formula	symmetry	case	theory	result	observed
ordered AlP0.5Sb0.5	P3m1	ε_biax = +1% in the (0001) plane	mTASK	computed smallest direct gap 1.813 eV	-
In3Al4P7	R3m	+3.6% uniaxial strain along [1-100], other dimensions held	HISS	computed smallest direct gap 2.704 eV	-
Cd2Zn5S7	R3m	-	DFT-HSE06	computed smallest direct gap 2.582 eV	-
gallium nitride	-	ε_biax = +2% in the (10-10) plane	GLLB-SC	computed smallest direct gap 2.715 eV	unstrained GaN (P63mc): band gap = 3.4 eV (bulk)
C2 K1 Na1 Pd1	P3m1	-	sX-LDA	computed smallest direct gap 2.262 eV; hole mass (harmonic mean over directions) 1.541 m_e	-
zirconium dioxide	C2/m	-	RS-DDH	computed smallest direct gap 7.082 eV	ZrO2 (monoclinic, P21/c): smallest direct gap = 5.3 eV (electron energy loss spectroscopy)
Cs3 K1 Mo1 O8 W1	P3m1	-	DFT-HSE06	computed smallest direct gap 6.410 eV	-
beryllium telluride	F-43m	+1.5% (111) biaxial strain, out-of-plane dimension fixed	DFT-HSE06	computed smallest direct gap 4.287 eV	unstrained BeTe (F-43m): smallest direct gap = 4.2 eV
Au2 Cd1 S3 Se1 Sn1	Cm	-	DFT-PBEsol	computed smallest direct gap 0.302 eV	-
As4 Be1 Cd1 Ge2	I-4	uniaxially strained by +2% along [001]	DFT-HSE06	computed smallest direct gap 0.991 eV; energy relative to the unstrained cell 2.281 meV/atom; uniaxial stress, positive in tension 1.657 GPa	-
zinc germanium nitride	I-42d	+1% (001) biaxial strain, out-of-plane dimension fixed	WC	computed smallest direct gap 1.481 eV	ZnGeN2 (Pna21): band gap = 3.4 eV (vapor-liquid-solid grown, photoluminescence)
Bi2O2S	Pnnm	-	DFT-PBEsol	computed smallest direct gap 1.102 eV	-
Al1 N2 Y1	P3m1	-	DD-RSH-CAM	computed smallest direct gap 3.869 eV	-
high-temperature hexagonal barium aluminate	-	+3.6% shear, axes [1-100] and [0001]	DD-PBE0	computed smallest direct gap 7.511 eV	unstrained BaAl2O4 (P63): band gap = 5.8 eV (approximate)
AgAlTe2	I-42d	+0.8% biaxial strain in the (110) plane	DFT-HSE06	computed smallest direct gap 2.019 eV	unstrained AgAlTe2 (I-42d): band gap = 2.27 eV (300 K, room-temperature measurement quoted from Tell et al.)
Br1 Cl3 Cs1 Rb1 Tl2	Pm	-	DFT-HSE06	computed smallest direct gap 4.303 eV	-